| Formula | Space group | System | Method | Remark | Result | lab value |
|---|---|---|---|---|---|---|
| SnSi2Ge3C2 | Pmm2 | - | GGA-PBEsol | - | formation energy from the elements 0.46 eV atom⁻¹ | - |
| monoclinic Ga1 Li5 S4 | No. 11 | I atom occupying a S lattice site (site 1 of 3), 1 in 16 | LC-ωPBE | doubtful: the result may have an error that comes from the set-up or the analysis | computed width of the largest electronic gap close to EF 5.674 eV | - |
| tetragonal Co2 Mg1 P2 | No. 139 | In atom occupying a Mg lattice site, 1 in 5 | r²SCAN | - | substitutional energy 2.09 eV | - |
| orthorhombic Hf1 Sc4 Y1 | No. 38 | Zr atom occupying an Y lattice site, 1 in 6 | r²SCAN | - | substitutional energy -0.11 eV | - |
| monoclinic Ag1 La2 Ni1 | No. 11 | - | HSE | - | density of states N(E) averaged over approximately EF ± 0.4 eV 0.698 states/eV per atom | - |
| karelianite (V2O3) | - | - | BEEF-vdW | - | volume per atom 10.3 Å^3/atom | volume = 9.88 Å³/atom (diffraction) |
| orthorhombic In2 Pd2 Rh1 Sn1 Y3 | No. 38 | (010) surface plane, 6.6 Å film | HSE | - | computed VBM–CBM gap 0.00 eV | - |
| tetragonal B1 Ni2 | No. 140 | - | LDA | - | density of states N(E) averaged over approximately EF ± 0.4 eV 0.652 states/eV per atom | - |